cubic strontium titanate (space group Pm-3m, No. 221) by rigid-ion Morse (force field) → volume 12 Å³ per atom [measured: volume = 11.91 Å³/atom (diffraction)]
orthorhombic SnGeSi4 (space group Pmma, No. 51), SL with (m, n) = (2, 2) by PBEsol → volume 23 Å³ per atom
ScInB2N4 (space group P3m1), 2 + 2 superlattice by PBEsol → volume 10 Å³ per atom
trigonal CoCu (space group P-3m1, No. 164) by PBE → volume 11 Å³ per atom